First-principles data

PtNb (space group Pmma, no. 51) / DFT-LDA / density of states within about 0.4 eV of the Fermi level: 0.827 states/eV per atom
SnAlCuTe₄ (space group I4̄, no. 82) / DFT (PBEsol) / volume: 30.3 Å³/atom
Bi2Te3-type indium sesquitelluride, +1.5% uniaxial strain parallel to [112̄0] / DFT-LDA (remark: doubtful: the result may owe much to the strain of another method's geometry) / density of states within about 0.2 eV of the Fermi level: 0.324 states/eV per atom
A15 SnTa₃, ε_biax = -1.2% in the (001) plane / DFT (r2SCAN) / volume: 18.3 Å³/atom [experimental value: unstrained SnTa3 (Pm-3n): volume = 18.36 Å³/atom (diffraction)]
lithium hexachlorohafnate (space group R3̄, no. 148) / SevenNet-l3i5+D3(BJ) (machine-learned potential) / formation energy: -1.99 eV/atom
Pb₃BaO₄ (space group I4mm, no. 107), +1.5% uniaxial strain parallel to [100] / DFT (r2SCAN) / static dielectric constant: 17.4
AlGa₂NSb₂ (space group P3m1, no. 156) / DFT (PBEsol) (remark: doubtful: the cell is unstable against strain in DFT) / elastic constant C11: 38.05 GPa / elastic constant C12: 80.87 GPa / elastic constant C13: 42.75 GPa / elastic constant C33: 132.7 GPa / elastic constant C44: 20.86 GPa
Al₂FeMn (space group P4/mmm, no. 123), ε_biax = +1% in the (100) plane / DFT (r2SCAN) / volume: 13.7 Å³/atom